[PBEsol] ZnFeIr2 (Fm-3m): lowest zone-centre optic mode frequency (negative when imaginary) = 149.8 cm-1
[PBEsol] In2Al4As5P (P3m1), lattice parameters set to Ga2Al4As5P values: stiffness matrix element C33 = 166.8 GPa, stiffness matrix element C44 = 25.47 GPa, Poisson's ratio (Voigt–Reuss–Hill average) = 0.343, polycrystalline longitudinal sound velocity = 5.427 km s⁻¹, transverse acoustic velocity vT in polycrystalline form = 2.651 km s⁻¹, Debye temperature ΘD from the average sound velocity = 314.5 K
[PBEsol] Mg2Zn2S3Te (R3m), lattice parameters set to Mg2Cd2S3Te values (remark: doubtful: the gap is so narrow that the bands may be crossed or inverted): calculated lowest direct bandgap = 0.112 eV
[PBEsol] wolframite nickel(II) tungstate, P = 4 GPa: average volume per atom = 10.2 A^3/atom; vs experimental value: NiWO4 (P2/c) at ambient pressure: volume = 10.65 Å³/atom (diffraction)
[PBEsol] Si3C2Sn (P3m1), P = 12 GPa: DOS within ~0.4 eV of EF = 0.178 states/eV per atom
[rVV10] C8H6S2 (P21/c), +1.5% strain applied along the [001] axis: calculated lowest direct bandgap = 2.511 eV
[PET-OMat-S (machine-learned potential)] YVNO (P4/mmm): bulk modulus K = 162 GPa
[PBEsol] Ba2Al2O5 (P4/mmm), lattice parameters set to Ba2Sc2O5 values (remark: doubtful): hole conductivity effective mass (directional harmonic mean) = 1.049 m_e